Relaxed structures from a DFT study of Al on Sb's site in Sb2S3 (Pnma)

They can include metastable forms and reference structures, such as a clean host or a free molecule. Learned potentials proposed many of the starting structures, and made any amorphous part.

A periodic cell (AlS36Sb23, charge -2), relaxed in r2SCAN+rVV10 with forces of up to 0.13 eV/Å left:
60
Lattice="0 0 -11.2231 0 -11.4668 0 -11.522 0 0" pbc="T T T"
S -10.568 -0.74 -10.793
Sb -1.749 -7.016 -10.651
Sb -9.524 -6.907 -10.592
Sb -5.626 -7.007 -10.496
S -2.348 -1.419 -10.246
S -6.055 -1.513 -10.064
S -1.61 -9.377 -9.768
S -9.685 -9.229 -9.744
S -5.701 -9.232 -9.446
Sb -4.072 -2.618 -9.017
Sb -11.099 -2.343 -9.045
S -3.676 -6.391 -8.789
S -11.452 -6.289 -8.819
S -7.643 -6.326 -8.786
Sb -7.986 -2.764 -8.694
Sb -7.592 -8.331 -7.275
S -7.804 -0.664 -7.301
S -3.914 -0.633 -7.309
S -11.435 -0.525 -7.265
Sb -11.437 -8.253 -7.197
Sb -3.739 -8.34 -7.226
S -1.932 -3.54 -6.482
S -5.794 -3.55 -6.412
S -9.612 -3.508 -6.359
S -5.659 -7.247 -6.026
S -1.831 -7.159 -5.951
S -9.516 -7.136 -6.011
Sb -1.979 -1.253 -5.622
Sb -5.781 -1.257 -5.55
Sb -9.635 -1.177 -5.499
Sb -7.726 -4.595 -4.709
Sb -3.877 -4.587 -4.697
Sb -0.144 -4.584 -4.691
S -7.651 -9.993 -4.626
S -11.449 -9.922 -4.586
S -3.728 -10.07 -4.533
S -3.868 -2.281 -3.774
S -7.67 -2.351 -3.676
S -0.061 -2.312 -3.711
Sb -9.517 -8.792 -3.376
Sb -5.683 -9.036 -3.258
Sb -1.845 -8.902 -3.24
S -9.647 -5.214 -2.964
S -5.761 -5.235 -2.93
S -1.972 -5.17 -2.923
S -5.731 -11.054 -1.824
S -9.626 -10.769 -1.846
S -1.643 -10.904 -1.668
Sb -9.673 -3.124 -1.601
Sb -5.832 -3.175 -1.445
Sb -1.982 -3.053 -1.333
S -11.427 -7.948 -1.16
S -7.561 -8.053 -1.051
S -3.779 -8.082 -1.069
Al -11.374 -10.073 -0.193
S -3.875 -4.325 -0.186
S -11.511 -4.2 -0.195
S -7.764 -4.239 -0.22
Sb -7.74 -10.351 -0.107
Sb -3.619 -10.414 -0.029

A periodic cell (AlS36Sb23), relaxed in r2SCAN+rVV10:
60
Lattice="0 0 -11.2231 0 -11.4668 0 -11.522 0 0" pbc="T T T"
Sb -3.724 -10.312 -11.213
Sb -9.612 -6.886 -10.572
Sb -1.886 -6.888 -10.567
Sb -5.749 -6.968 -10.45
S -5.794 -1.474 -10.151
S -9.631 -1.419 -10.153
S -1.963 -1.437 -10.148
S -9.844 -9.257 -9.762
S -1.666 -9.254 -9.755
S -5.76 -9.211 -9.435
Sb -7.722 -2.565 -8.908
Sb -3.861 -2.576 -8.9
Sb -0.025 -2.535 -8.9
S -11.513 -6.248 -8.765
S -7.733 -6.336 -8.733
S -3.778 -6.343 -8.731
S -7.702 -0.557 -7.367
S -3.861 -0.56 -7.367
S -0.018 -0.526 -7.36
Sb -7.681 -8.326 -7.196
Sb -3.804 -8.332 -7.186
Sb -11.505 -8.235 -7.186
S -9.615 -3.461 -6.584
S -5.772 -3.462 -6.603
S -1.924 -3.464 -6.588
S -5.737 -7.271 -5.976
S -9.583 -7.168 -5.913
S -1.897 -7.168 -5.914
Sb -9.619 -1.185 -5.622
Sb -5.781 -1.198 -5.617
Sb -1.945 -1.189 -5.626
Sb -7.682 -4.561 -4.838
Sb -3.837 -4.561 -4.834
Sb 0.001 -4.55 -4.823
S -0.011 -10.001 -4.57
S -7.726 -10.091 -4.511
S -3.809 -10.104 -4.507
S -7.682 -2.298 -3.858
S -3.863 -2.296 -3.861
S -0.012 -2.287 -3.84
Sb -9.625 -8.912 -3.287
Sb -1.914 -8.92 -3.286
Sb -5.769 -9.04 -3.229
S -9.589 -5.173 -3.083
S -5.76 -5.238 -3.087
S -1.933 -5.169 -3.08
S -5.755 -11.017 -1.729
S -9.838 -10.834 -1.6
S -1.678 -10.841 -1.582
Sb -5.754 -3.223 -1.565
Sb -9.579 -3.148 -1.565
Sb -1.924 -3.144 -1.559
S -11.517 -7.692 -1.232
S -7.66 -8.051 -1.007
S -3.854 -8.051 -1.004
Al -11.517 -9.723 -0.276
S -7.681 -4.308 -0.298
S -3.815 -4.303 -0.296
S -11.509 -4.209 -0.29
Sb -7.786 -10.317 -0.001

A periodic cell (AlS36Sb23, charge -1, atomic moments summing to 0.5 μB), relaxed in r2SCAN+rVV10 with forces of up to 0.11 eV/Å left:
60
Lattice="0 0 -11.2231 0 -11.4668 0 -11.522 0 0" pbc="T T T"
Sb -1.697 -7.016 -10.608
Sb -9.497 -6.916 -10.581
S -10.531 -0.78 -10.643
Sb -5.608 -6.97 -10.444
S -5.863 -1.504 -10.054
S -2.237 -1.465 -10.099
S -1.588 -9.368 -9.72
S -9.647 -9.228 -9.703
S -5.658 -9.227 -9.453
Sb -0.102 -2.258 -9.067
Sb -7.809 -2.579 -8.878
S -3.666 -6.379 -8.752
S -11.425 -6.284 -8.794
S -7.602 -6.308 -8.757
Sb -4.003 -2.675 -8.839
S -7.78 -0.591 -7.314
S -3.938 -0.628 -7.284
S -0.089 -0.465 -7.266
Sb -11.416 -8.26 -7.193
Sb -7.576 -8.317 -7.24
Sb -3.715 -8.343 -7.2
S -9.675 -3.494 -6.483
S -5.861 -3.496 -6.497
S -1.949 -3.488 -6.527
S -5.636 -7.259 -5.982
S -9.491 -7.146 -5.981
S -1.81 -7.178 -5.933
Sb -9.681 -1.194 -5.569
Sb -2.026 -1.218 -5.569
Sb -5.844 -1.222 -5.535
Sb -7.802 -4.571 -4.79
Sb -3.937 -4.591 -4.773
Sb -0.108 -4.565 -4.806
S -11.419 -9.963 -4.562
S -7.629 -10.018 -4.589
S -3.709 -10.095 -4.507
S -7.75 -2.323 -3.758
S -3.915 -2.317 -3.796
S -0.073 -2.324 -3.749
Sb -5.668 -9.031 -3.262
Sb -9.503 -8.836 -3.323
Sb -1.804 -8.957 -3.209
S -9.671 -5.201 -3.017
S -5.805 -5.243 -3.015
S -1.998 -5.209 -3.013
S -5.689 -11.033 -1.786
S -9.601 -10.808 -1.78
S -1.604 -10.935 -1.618
Sb -9.686 -3.138 -1.595
Sb -5.813 -3.227 -1.499
Sb -1.989 -3.18 -1.51
S -11.395 -7.965 -1.115
S -7.547 -8.056 -1.028
S -3.751 -8.099 -1.039
S -7.755 -4.263 -0.263
S -3.884 -4.329 -0.218
S -0.049 -4.229 -0.244
Sb -7.68 -10.335 -0.069
Al -11.336 -10.102 -0.148
Sb -3.631 -10.352 -0.013

A periodic cell (AlS36Sb23, charge -2), relaxed in r2SCAN+rVV10 with forces of up to 0.17 eV/Å left:
60
Lattice="0 0 -11.2231 0 -11.4668 0 -11.522 0 0" pbc="T T T"
Sb -8.046 -10.018 -11.158
Sb -5.724 -6.925 -10.396
Sb -1.881 -6.903 -10.401
Sb -9.541 -7.555 -10.274
S -9.573 -1.451 -10.185
S -5.744 -1.456 -10.185
S -1.915 -1.512 -10.186
S -5.826 -9.214 -9.517
S -2.021 -9.197 -9.526
Sb -7.67 -2.574 -8.962
Sb -11.5 -2.622 -8.919
Sb -3.841 -2.609 -8.935
S -0.181 -5.941 -8.759
S -7.64 -6.308 -8.676
S -3.85 -6.282 -8.704
S -10.314 -9.094 -8.431
S -11.518 -0.593 -7.428
S -7.652 -0.553 -7.417
S -3.814 -0.58 -7.428
Al -11.359 -7.508 -7.2
Sb -3.793 -8.359 -7.136
Sb -7.718 -8.255 -7.062
S -1.871 -3.48 -6.651
S -9.571 -3.464 -6.627
S -5.721 -3.453 -6.634
S -1.773 -7.33 -5.972
S -5.659 -7.196 -5.88
S -9.569 -7.034 -5.835
Sb -9.597 -1.164 -5.694
Sb -1.925 -1.172 -5.683
Sb -5.745 -1.195 -5.636
Sb -7.649 -4.563 -4.861
Sb -3.801 -4.589 -4.891
Sb -11.481 -4.533 -4.856
S -11.449 -10.12 -4.727
S -3.628 -10.126 -4.748
S -7.767 -10.018 -4.564
S -11.48 -2.278 -3.872
S -7.632 -2.275 -3.903
S -3.82 -2.31 -3.923
Sb -1.833 -9.045 -3.512
Sb -9.659 -8.988 -3.328
Sb -5.8 -8.987 -3.108
S -9.542 -5.163 -3.109
S -5.711 -5.206 -3.114
S -1.883 -5.205 -3.126
S -5.721 -11.082 -1.86
S -9.715 -10.966 -1.775
S -1.954 -11.021 -1.81
Sb -5.717 -3.189 -1.581
Sb -1.854 -3.183 -1.596
Sb -9.53 -3.139 -1.594
S -7.535 -8.06 -1.387
S -3.909 -8.084 -1.083
S -11.497 -8.092 -0.893
S -11.442 -4.28 -0.383
S -7.628 -4.297 -0.326
S -3.783 -4.304 -0.343
Sb -0.228 -10.382 -0.082
Sb -4.016 -10.319 -0.059

A periodic cell (AlS36Sb23), relaxed in r2SCAN+rVV10 with forces of up to 0.11 eV/Å left:
60
Lattice="0 0 -11.2231 0 -11.4668 0 -11.522 0 0" pbc="T T T"
Sb -0.064 -10.258 -11.204
Sb -3.838 -10.241 -11.114
Sb -2.016 -6.858 -10.528
Sb -5.851 -6.916 -10.438
Sb -9.701 -6.825 -10.28
S -9.612 -1.45 -10.203
S -5.797 -1.46 -10.213
S -1.948 -1.438 -10.209
S -1.94 -9.128 -9.491
S -5.744 -9.162 -9.412
Sb -7.708 -2.563 -8.957
S -10.022 -8.924 -8.925
Sb -3.854 -2.544 -8.945
Sb -0.018 -2.528 -8.934
S -0.106 -5.937 -8.756
S -3.811 -6.253 -8.68
S -7.666 -6.219 -8.617
Al -11.275 -7.65 -7.355
S -7.688 -0.552 -7.411
S -3.857 -0.533 -7.421
S -0.009 -0.509 -7.409
Sb -3.734 -8.331 -7.273
Sb -7.671 -8.288 -7.132
S -9.61 -3.462 -6.66
S -5.754 -3.463 -6.659
S -1.917 -3.448 -6.683
S -1.629 -7.545 -6.06
S -5.657 -7.251 -5.876
S -9.6 -7.243 -5.876
Sb -9.614 -1.196 -5.674
Sb -5.78 -1.201 -5.666
Sb -1.92 -1.195 -5.684
Sb -7.691 -4.585 -4.922
Sb -3.861 -4.594 -4.92
Sb 0.001 -4.599 -4.896
S -7.692 -10.049 -4.574
S -3.855 -10.09 -4.468
S -11.483 -10.194 -4.448
S -7.681 -2.318 -3.927
S -3.845 -2.336 -3.922
S -0.011 -2.326 -3.921
Sb -5.784 -8.897 -3.358
Sb -9.625 -8.993 -3.274
Sb -1.863 -8.975 -3.336
S -1.916 -5.251 -3.156
S -9.595 -5.216 -3.157
S -5.753 -5.226 -3.156
S -9.559 -10.984 -1.73
S -5.814 -10.935 -1.727
S -1.904 -10.922 -1.675
Sb -1.911 -3.217 -1.661
Sb -9.584 -3.193 -1.639
Sb -5.747 -3.227 -1.614
S -3.884 -8.015 -0.977
S -11.486 -8.002 -0.949
S -7.763 -8.029 -0.837
S -11.5 -4.272 -0.389
S -7.674 -4.326 -0.358
S -3.813 -4.316 -0.351
Sb -7.635 -10.362 -0.08

A periodic cell (AlS36Sb23, charge -1, atomic moments summing to 0.5 μB), relaxed in r2SCAN+rVV10 with forces of up to 0.15 eV/Å left:
60
Lattice="0 0 -11.2231 0 -11.4668 0 -11.522 0 0" pbc="T T T"
Sb -3.985 -10.273 -11.183
Sb -1.923 -6.946 -10.519
Sb -5.751 -6.904 -10.394
Sb -9.629 -7.261 -10.19
S -9.581 -1.459 -10.197
S -1.914 -1.48 -10.195
S -5.761 -1.443 -10.192
S -5.808 -9.191 -9.49
S -1.991 -9.213 -9.537
Sb -7.675 -2.563 -8.956
Sb -11.508 -2.583 -8.919
Sb -3.842 -2.569 -8.925
S -0.05 -6.035 -8.805
S -3.823 -6.302 -8.715
S -10.196 -9.108 -8.572
S -7.656 -6.272 -8.623
S -11.511 -0.566 -7.421
S -7.659 -0.545 -7.409
S -3.82 -0.549 -7.421
Sb -3.782 -8.359 -7.155
Al -11.317 -7.629 -7.218
Sb -7.688 -8.277 -7.052
S -1.883 -3.471 -6.662
S -9.576 -3.46 -6.629
S -5.72 -3.445 -6.638
S -1.728 -7.362 -6.029
S -5.638 -7.194 -5.886
S -9.573 -7.107 -5.834
Sb -9.595 -1.172 -5.683
Sb -1.92 -1.183 -5.675
Sb -5.75 -1.186 -5.645
Sb -11.486 -4.551 -4.855
Sb -7.66 -4.558 -4.871
Sb -3.812 -4.583 -4.892
S -11.482 -10.134 -4.683
S -3.716 -10.108 -4.636
S -7.738 -9.98 -4.561
S -11.495 -2.288 -3.884
S -7.639 -2.28 -3.906
S -3.815 -2.307 -3.921
Sb -1.858 -9.032 -3.461
Sb -9.679 -8.97 -3.338
Sb -5.833 -8.905 -3.149
S -9.551 -5.177 -3.122
S -5.717 -5.205 -3.122
S -1.889 -5.225 -3.129
S -9.668 -10.99 -1.826
S -5.845 -10.978 -1.765
S -1.949 -10.993 -1.773
Sb -9.543 -3.157 -1.596
Sb -5.723 -3.204 -1.575
Sb -1.863 -3.201 -1.611
S -7.608 -8.012 -1.304
S -3.895 -8.045 -1.027
S -11.492 -8.075 -0.903
S -11.451 -4.291 -0.38
S -7.64 -4.307 -0.325
S -3.786 -4.311 -0.334
Sb -0.192 -10.368 -0.059
Sb -7.929 -10.137 -0.085

A periodic cell (AlS36Sb23), relaxed in r2SCAN+rVV10:
60
Lattice="0 0 -11.2231 0 -11.4668 0 -11.522 0 0" pbc="T T T"
Sb -7.764 -10.235 -11.049
Sb -1.726 -6.945 -10.545
Sb -5.572 -6.951 -10.445
Sb -9.447 -6.836 -10.423
S -5.801 -1.466 -10.123
S -1.97 -1.452 -10.139
S -9.646 -1.416 -10.12
S -1.503 -9.35 -9.815
S -9.573 -9.124 -9.459
S -5.748 -9.201 -9.421
Sb -7.736 -2.552 -8.88
Sb -3.87 -2.58 -8.883
Sb -0.032 -2.541 -8.882
S -3.679 -6.403 -8.72
S -11.479 -6.254 -8.694
S -7.626 -6.236 -8.656
Sb -7.666 -8.309 -7.261
S -3.868 -0.579 -7.34
S -7.716 -0.544 -7.333
S -0.038 -0.537 -7.329
Sb -11.464 -8.271 -7.151
Sb -3.801 -8.372 -7.102
S -9.628 -3.462 -6.57
S -5.788 -3.465 -6.575
S -1.934 -3.471 -6.56
S -5.68 -7.256 -5.933
S -9.566 -7.222 -5.89
S -1.887 -7.194 -5.865
Sb -9.646 -1.194 -5.597
Sb -5.81 -1.203 -5.58
Sb -1.971 -1.197 -5.592
Sb -7.708 -4.573 -4.826
Sb -3.866 -4.569 -4.819
Sb -0.018 -4.561 -4.815
S -3.851 -10.079 -4.558
S -0.006 -9.993 -4.527
S -7.735 -10.155 -4.403
S -7.698 -2.308 -3.845
S -3.88 -2.307 -3.825
S -0.023 -2.304 -3.816
Sb -1.945 -8.863 -3.383
Sb -5.793 -9.038 -3.226
Sb -9.611 -8.931 -3.178
S -9.597 -5.187 -3.062
S -5.782 -5.241 -3.07
S -1.943 -5.184 -3.068
S -5.715 -11.005 -1.693
S -1.831 -10.884 -1.726
S -9.893 -10.83 -1.457
Sb -9.592 -3.172 -1.536
Sb -5.763 -3.23 -1.549
Sb -1.932 -3.169 -1.542
S -11.479 -7.722 -1.238
S -7.646 -8.039 -0.955
S -3.825 -8.042 -0.957
Al -0.203 -9.798 -0.476
S -7.688 -4.309 -0.264
S -3.837 -4.322 -0.281
S 0.001 -4.237 -0.266
Sb -3.768 -10.359 -0.044

A periodic cell (AlS36Sb23, charge -2), relaxed in r2SCAN+rVV10 with forces of up to 0.14 eV/Å left:
60
Lattice="0 0 -11.2231 0 -11.4668 0 -11.522 0 0" pbc="T T T"
S -10.528 -0.676 -10.741
Sb -1.674 -7.029 -10.641
Sb -5.541 -6.985 -10.505
Sb -9.443 -6.87 -10.529
S -2.346 -1.417 -10.248
S -6.039 -1.487 -10.064
S -1.555 -9.402 -9.788
S -9.543 -9.136 -9.566
S -5.672 -9.216 -9.462
Sb -4.069 -2.606 -9.006
Sb -11.102 -2.308 -9.033
S -3.625 -6.394 -8.789
S -11.442 -6.264 -8.792
S -7.559 -6.257 -8.759
Sb -7.976 -2.731 -8.688
Sb -7.579 -8.316 -7.353
S -7.795 -0.642 -7.289
S -3.914 -0.622 -7.306
Sb -3.719 -8.325 -7.179
Sb -11.418 -8.25 -7.212
S -11.431 -0.514 -7.235
S -1.93 -3.533 -6.48
S -9.6 -3.494 -6.366
S -5.793 -3.545 -6.407
S -9.499 -7.159 -6.031
S -5.611 -7.234 -6.001
S -1.816 -7.154 -5.912
Sb -1.974 -1.257 -5.594
Sb -5.774 -1.244 -5.556
Sb -9.635 -1.174 -5.476
Sb -7.721 -4.595 -4.72
Sb -3.873 -4.583 -4.697
Sb -0.145 -4.586 -4.696
S -7.627 -10.013 -4.603
S -11.432 -9.924 -4.58
S -3.72 -10.056 -4.532
S -3.866 -2.278 -3.761
S -7.665 -2.359 -3.667
S -0.06 -2.303 -3.728
Sb -9.489 -8.798 -3.363
Sb -5.679 -9.013 -3.276
Sb -1.824 -8.885 -3.272
S -9.649 -5.213 -2.964
S -5.756 -5.231 -2.928
S -1.956 -5.167 -2.923
S -5.716 -11.025 -1.804
S -9.604 -10.766 -1.827
S -1.685 -10.933 -1.723
Sb -9.656 -3.136 -1.594
Sb -5.818 -3.17 -1.459
Sb -1.973 -3.05 -1.318
S -3.748 -8.072 -1.063
S -11.359 -7.994 -1.113
S -7.554 -8.022 -1.034
Al -11.472 -10.151 -0.277
S -3.865 -4.322 -0.188
S -11.504 -4.191 -0.176
S -7.758 -4.221 -0.22
Sb -7.709 -10.31 -0.074
Sb -3.635 -10.405 -0.041

A periodic cell (AlS72Sb47), relaxed in r2SCAN+rVV10:
120
Lattice="0 11.4668 -11.2231 0 -11.4668 -11.2231 -11.522 0 -11.2231" pbc="T T T"
S -11.514 -0.499 -29.821
Sb -11.516 3.261 -29.603
Sb -9.589 -1.162 -28.08
Sb -11.521 -4.553 -27.309
S -11.515 1.466 -27.003
S -7.707 1.458 -27.014
S -11.517 -2.294 -26.305
S -7.663 -2.29 -26.32
Sb -9.599 2.53 -25.703
S -9.581 -5.175 -25.557
S -9.603 6.282 -25.536
S -9.598 0.52 -24.189
S -5.749 0.498 -24.215
Sb -5.747 -3.195 -24.03
Sb -9.582 -3.139 -24.045
S -11.515 -7.644 -23.705
S -11.513 3.444 -23.415
S -7.653 3.431 -23.437
Al -11.516 -9.684 -22.769
S -7.68 -4.271 -22.766
S -11.519 -4.194 -22.766
S -11.518 7.205 -22.755
S -7.688 7.185 -22.756
Sb -11.514 1.171 -22.451
Sb -7.584 1.163 -22.462
Sb -3.633 1.191 -22.468
Sb -9.627 -6.846 -21.837
Sb -5.701 4.549 -21.683
Sb -9.577 4.562 -21.671
S -9.59 -1.427 -21.391
S -5.751 -1.437 -21.389
S -1.917 -1.412 -21.393
S -9.594 10.051 -21.395
S -9.862 -9.228 -21.028
S -1.645 2.238 -21.028
S -9.573 2.314 -20.657
S -5.705 2.292 -20.688
Sb -11.516 -2.53 -20.148
Sb -7.669 -2.535 -20.126
Sb -3.825 -2.527 -20.132
Sb -7.681 8.936 -20.138
Sb -11.516 8.96 -20.136
S -11.514 -6.251 -20.02
S -7.753 -6.31 -19.976
S -3.753 5.158 -19.975
S -3.864 -6.249 -19.931
S -11.514 5.239 -19.934
S -7.641 5.22 -19.927
S -11.517 -0.503 -18.617
S -7.675 -0.508 -18.611
S -3.826 -0.509 -18.606
S -7.685 10.953 -18.608
Sb -7.647 3.173 -18.482
Sb -7.721 -8.284 -18.384
Sb -11.517 3.195 -18.442
Sb -3.786 3.183 -18.381
S -9.601 -3.424 -17.84
S -5.767 -3.425 -17.847
S -1.913 -3.434 -17.834
S -9.6 8.03 -17.832
S -5.747 8.039 -17.846
S -5.826 -7.212 -17.18
S -1.946 -7.196 -17.165
S -9.563 4.269 -17.166
S -5.682 4.255 -17.179
S -9.629 -7.116 -17.139
S -1.88 4.351 -17.135
Sb -9.602 -1.156 -16.867
Sb -5.761 -1.164 -16.855
Sb -1.917 -1.16 -16.859
Sb -5.752 10.301 -16.856
Sb -3.835 -4.553 -16.087
Sb -7.685 -4.544 -16.078
Sb -7.684 6.913 -16.085
Sb -3.835 6.921 -16.073
S -11.517 1.48 -15.819
S -3.8 1.46 -15.79
S -3.821 -10.069 -15.729
S -7.686 1.396 -15.729
S -11.519 -2.261 -15.082
S -7.673 -2.276 -15.098
S -3.849 -2.289 -15.098
S -3.84 9.191 -15.096
Sb -1.911 -8.868 -14.579
Sb -9.599 2.598 -14.583
Sb -5.758 -8.961 -14.483
Sb -5.75 2.508 -14.484
Sb -1.908 2.531 -14.477
S -5.766 -5.216 -14.331
S -1.937 -5.175 -14.335
S -5.749 6.252 -14.327
S -1.914 6.282 -14.309
S -5.761 0.5 -12.992
S -1.909 0.518 -12.966
S -1.661 -10.802 -12.861
S -9.85 0.664 -12.862
Sb -9.602 -3.162 -12.789
Sb -5.771 -3.197 -12.812
Sb -1.939 -3.139 -12.824
Sb -1.917 8.305 -12.787
S -3.833 -8.019 -12.265
S -7.676 3.445 -12.266
S -3.853 3.43 -12.216
S -3.835 -4.273 -11.545
S -3.827 7.188 -11.529
Sb -7.877 1.188 -11.247
Sb -3.922 1.163 -11.24
Sb -1.873 -6.843 -10.61
Sb -5.801 4.549 -10.458
Sb -1.92 4.561 -10.453
S -5.761 -1.439 -10.168
S -1.924 -1.428 -10.168
S -5.802 2.291 -9.466
S -1.934 2.315 -9.435
Sb -3.84 -2.537 -8.903
S -3.839 -0.51 -7.389
Sb -3.861 3.174 -7.257
S -1.916 -3.425 -6.618
Sb -1.912 -1.157 -5.645
Sb 0 -4.528 -4.835

A periodic cell (AlS72Sb47, charge -1, atomic moments summing to 0.5 μB), relaxed in r2SCAN+rVV10:
120
Lattice="0 11.4668 -11.2231 0 -11.4668 -11.2231 -11.522 0 -11.2231" pbc="T T T"
Sb -11.442 3.224 -29.621
Sb -9.578 -1.163 -28.101
Sb -11.513 -4.545 -27.356
S -7.636 1.449 -27.022
S -11.453 1.461 -26.994
S -11.507 -2.302 -26.311
S -7.667 -2.29 -26.326
Sb -9.522 2.533 -25.711
S -9.587 -5.199 -25.567
S -9.621 6.239 -25.491
S -9.54 0.509 -24.207
S -5.706 0.465 -24.233
Sb -9.585 -3.193 -24.049
Sb -5.754 -3.227 -24.023
S -11.4 -7.954 -23.584
S -7.587 3.423 -23.465
S -11.447 3.447 -23.437
S -11.507 -4.262 -22.762
S -7.679 -4.293 -22.758
S -7.686 7.25 -22.743
Al -11.337 -10.104 -22.626
Sb -3.554 1.133 -22.483
Sb -11.441 1.183 -22.454
Sb -7.529 1.16 -22.488
S -10.518 10.697 -21.924
Sb -9.516 -6.901 -21.819
Sb -5.59 4.546 -21.672
Sb -9.486 4.573 -21.696
S -5.811 -1.457 -21.356
S -9.592 -1.436 -21.371
S -2.199 -1.44 -21.372
S -9.668 -9.225 -20.956
S -1.581 2.111 -20.978
S -9.512 2.322 -20.685
S -5.634 2.274 -20.709
Sb -0.084 -2.227 -20.319
Sb -7.632 9.004 -20.252
Sb -7.714 -2.552 -20.098
Sb -3.964 -2.616 -20.081
Sb -11.5 -2.541 -20.104
S -11.441 -6.301 -20.03
S -7.659 -6.292 -19.97
S -3.666 5.133 -20.003
S -7.547 5.23 -19.965
S -11.445 5.251 -19.959
S -3.781 -6.258 -19.926
S -11.499 -0.52 -18.58
S -7.689 -0.535 -18.562
S -7.667 10.952 -18.615
S -3.889 -0.583 -18.548
S -0.041 -0.424 -18.544
Sb -11.454 3.217 -18.453
Sb -7.58 3.183 -18.49
Sb -7.635 -8.283 -18.413
Sb -3.728 3.182 -18.422
S -5.808 -3.463 -17.754
S -9.61 -3.444 -17.788
S -1.911 -3.447 -17.817
S -9.597 8.016 -17.823
S -5.742 8.015 -17.819
S -5.737 -7.211 -17.172
S -1.865 -7.179 -17.164
S -9.554 -7.143 -17.154
S -9.498 4.319 -17.229
S -5.621 4.271 -17.203
S -1.82 4.322 -17.161
Sb -9.61 -1.174 -16.82
Sb -5.768 -1.186 -16.796
Sb -1.922 -1.187 -16.815
Sb -5.757 10.287 -16.842
Sb -3.809 -4.585 -16.056
Sb -7.734 6.925 -16.13
Sb -3.896 6.909 -16.077
Sb -7.68 -4.577 -16.028
S -11.404 1.505 -15.823
S -7.587 1.477 -15.821
S -3.736 1.45 -15.802
S -3.733 -10.067 -15.732
S -3.842 -2.319 -15.066
S -3.839 9.179 -15.083
S -7.697 -2.323 -15.017
Sb -9.491 2.655 -14.604
Sb -5.677 -8.986 -14.489
Sb -1.801 -8.937 -14.48
Sb -5.666 2.53 -14.529
Sb -1.84 2.538 -14.494
S -5.751 -5.235 -14.29
S -1.907 -5.217 -14.322
S -5.76 6.245 -14.334
S -1.934 6.25 -14.289
S -5.683 0.514 -13.03
S -1.845 0.524 -12.978
S -9.594 0.683 -13.048
S -1.598 -10.923 -12.89
Sb -9.647 -3.155 -12.865
Sb -5.749 -3.197 -12.795
Sb -1.913 -3.195 -12.817
Sb -1.94 8.265 -12.787
S -3.731 -8.081 -12.296
S -7.574 3.448 -12.259
S -3.783 3.443 -12.228
S -3.809 -4.287 -11.518
S -3.862 7.15 -11.508
S -0.009 7.224 -11.511
Sb -7.75 1.167 -11.301
Sb -3.832 1.181 -11.256
Sb -1.702 -7.004 -10.666
Sb -5.697 4.547 -10.461
Sb -1.837 4.578 -10.452
S -5.673 -1.422 -10.162
S -1.885 -1.438 -10.148
S -5.716 2.287 -9.474
S -1.859 2.312 -9.465
Sb -3.793 -2.564 -8.92
S -3.804 -0.536 -7.368
Sb -3.775 3.18 -7.222
S -1.891 -3.435 -6.59
Sb -1.939 -1.168 -5.621
Sb -0.032 -4.564 -4.807
S -0.004 -2.308 -3.791
